When ordered Ta0.5Nb0.5VO5 (#38) is calculated with DFT-PBEsol (remark: doubtful), the CBM effective mass is 1.03 m_e.
We ran DFT (LDA) on Cu1 In1 O8 W2 (#15) (remark: doubtful: it includes the strain energy of another functional's geometry) and found that its formation energy is -2.13 eV per atom.
When Au1 Cu2 La1 (#123) is calculated with DFT (LDA), the formation energy is 0.04 eV per atom.
When KNaMg2Bi2 (P4mm) is calculated with PET-OMat-S (machine-learned potential) (remark: without LO-TO splitting), the highest Γ-point phonon frequency is 237 cm^-1.
We ran DFT-HSE06 on Cs2K2OBr2 (I4/mmm) and found that its ρ_calc is 3.360 g/cm^3, its mean distance to the closest neighbouring atom is 2.950 Å, its a is 5.323 Å and its Br-site bond length averaged over the 9 nearest neighbours is 3.703 Å.
We ran optPBE-vdW on Fe2 Mn2 Pd1 Pt1 (#10) (remark: not the ground state) and found that its computed VBM–CBM gap is 0.00 eV.
We ran MACE-MPA-0+D3(BJ) (machine-learned potential) on SbTeBr (P21/m) and found that its mean atomic volume is 33.8 Å³ per atom.
We ran r2SCAN+D3(BJ) on Al1 O2 Rb1 (#122) and found that its mean atomic volume is 15.3 Å³ per atom. In experiments on Al1 O2 Rb1 (Fd-3m), the volume is 15.47 Å³/atom (diffraction).
When ordered Hg0.5Zn0.5O (#122) is calculated with PET-OMat-S (machine-learned potential), the mean atomic volume is 15.1 Å³ per atom.
When Pb3 S2 Se1 (#71) is calculated with DFT (LDA) (remark: without LO-TO splitting), the highest Γ-point phonon frequency is 207 cm^-1.
When K1 Nb1 Se4 Tl2 (#121) is calculated with DFT-PBEsol, the static dielectric constant κ is 16.7.
When ordered HgSe0.4Te0.6 (#160) is calculated with PET-MAD-S 1.6 (machine-learned potential), the elastic stiffness coefficient c44 is 7.82 GPa, the Poisson's ratio from the Hill-averaged bulk and shear moduli is 0.384, the longitudinal wave velocity of the polycrystalline aggregate is 2.652 km/s, the transverse wave speed cT in a polycrystalline solid is 1.151 km/s and the θD from the mean sound velocity is 120.4 K.